First-principles data

According to PBE, the europium tin nitride EuSnN2 in P3m1 has a net spin moment of 1.7 Bohr magnetons per atom.

At the LDA level, a neutral Sn vacancy (site 1 of 2) in SnSiGe2 in R3m (32-atom cell) shows a mean outward NN displacement Δr around the defect of -0.542 Å and a maximum host-atom displacement of 0.661 Å.

At the MACE-MPA-0 (machine-learned potential) level, intermetallic HfSc3Ga2Al2 in C2/m shows a ΔEf of -0.5 eV per atom.

According to MACE-MPA-0 (machine-learned potential), O substituting for N in InAlNSb in R3m (1 in 7) has an energy of substitution of -2.9 eV.

At the PBE+SOC level, a 2D sheet of SnGeTe4 shows a calculated band gap of 0.0 eV.

At the LDA level, a barium disilicide(11-20) slab in P6/mmm (4.1 Å film) shows an average DOS within approximately ±0.2 eV of the Fermi level of 0.392 states/eV per atom.

According to PBEsol, a hexagonal chromium disilicide(0001) slab (6.4 Å film) (remark: doubtful: it includes the strain energy of another functional's geometry) has an E_surf of 2.2 J m⁻².

At the PET-MAD-S 1.6 (machine-learned potential) level, ZrMoN2 in P-6m2 shows an average volume per atom of 11 Å3/atom.

At the PBE level, the (100) surface of PbCaH4 in Pmn21 (5.4 Å film) shows a VBM depth below vacuum of 3.4 eV.

According to PBE0@PBE, Cs4Te5Se in Cm has a calculated band gap of 1.7 eV.

According to PET-OMAD-S (machine-learned potential), Ti3CN2 in P-3m1 has a lowest zone-centre optic mode frequency (negative when imaginary) of 189.7 cm-1.

At the PBEsol level, K3NaTe2O6 in P-3 shows a B0 of 27 GPa.

At the PBEsol level, the C_P defect in AlGaPSb in R3m (1 in 7) shows an energy of substitution of 2.4 eV.

At the PBE level, the (11-20) surface of GaAlAs2 in P3m1 (4.0 Å film) shows an E_surf of 0.5 J m⁻².

According to PBE, a rock-salt titanium nitride(001) slab in Fm-3m (18.9 Å film) (remark: doubtful: it includes the strain energy of another functional's geometry) has an E_surf of 1.3 J m⁻².

According to HSE06@PBE, a GeSiO4(001) slab in P2_1 (14.1 Å film) has an electron affinity χ of 4.7 eV.

According to vdW-DF-cx, Zr substituting for Sn in TiSn2S6 in P-3m1 (1 in 8) (remark: doubtful: it includes the strain energy of another functional's geometry) has an energy of substitution of -3.1 eV.

According to HSE06@PBE, the Ge_Si[0] defect (site 1 of 4) in GeSi4 in C2/m (30-atom cell) has a calculated largest energy gap near the Fermi level of 1.258 eV and a calculated highest occupied to lowest unoccupied eigenvalue gap of 1.258 eV. Experiment gives Si0.8Ge0.2 (alloy, amorphous) an optical gap of 1.62 eV (film, hydrogenated (a-Si1-xGex:H), glow discharge).

According to HSE06@PBE, KCs3P2O6F2 in Pmn2_1 has a calculated band gap of 6.5 eV.

At the PBE+rVV10L level, Mn2FeCoNi12 in I4/mmm shows a net spin moment of 1.2 Bohr magnetons per atom.

According to PBE+D3(BJ), the (010) surface of InGaS3 in Cm (5.8 Å film) has a calculated band gap of 1.9 eV. In experiments on bulk InGaS3 (P61), the band gap is 2.73 eV (imaging spectroscopic ellipsometry).

According to WC, an indium(11-20) slab in R-3m (9.0 Å film) (remark: doubtful: it includes the strain energy of another functional's geometry) has an E_surf of 0.5 J m⁻². Measurements on In (phase not stated) find a mean surface energy of 0.674 J/m² (high temperature, printed temperature unit doubtful).

At the HSEsol level, the (11-20) surface of InVC2 in R3m (8.5 Å film) shows an electron affinity χ of 3.7 eV.

At the PBEsol level, HfGeSi4N8 in Pm shows an electron effective mass of 0.60 mₑ.

At the r2SCAN level, the gallium scandium indium oxide Ga2ScInO6 in P1 shows an average volume per atom of 12 Å3/atom.

According to HSE06@PBE, the gallium aluminum nitride Ga3AlN4 in Cm has a calculated band gap of 3.7 eV. When Al0.25Ga0.75N (alloy) is measured, the optical gap is 4.2 eV (film, nanostructure, 10 K, approximate absorption edge, waveguide layer in GaN quantum dot heterostructure, photoluminescence excitation).

According to HSE06@PBE, the (11-20) surface of AlInO3 in R3c (7.7 Å film) has an electron affinity χ of 4.4 eV.

At the PBEsol level, rutile VO2 in P42/mnm shows a net spin moment of 0.3 Bohr magnetons per atom.

According to PBEsol, the Cd_In defect (site 2 of 2) in indium gallium arsenide In2Ga3As5 in Cm (1 in 6) has an a-axis length of 7.123 Å, a b lattice parameter of 4.117 Å, a cell length c of 17.05 Å, an average bond length at the dopant site (4 nearest neighbors) of 2.572 Å and a per-atom volume change ΔV/V0 of -0.516 %.

According to vdW-DF-cx, the (100) surface of BaSrSi4 in I-4m2 (9.0 Å film) has a WF of 2.6 eV.

At the PBE level, a 2D sheet of tantalum molybdenum sulfide TaMoS4 in C2/m (2 layers) shows a WF of 6.0 eV.

At the SCAN level, a (11-20)-oriented surface of lead tin telluride PbSnTe2 in R-3m (8.9 Å film) shows a VBM depth below vacuum of 4.6 eV.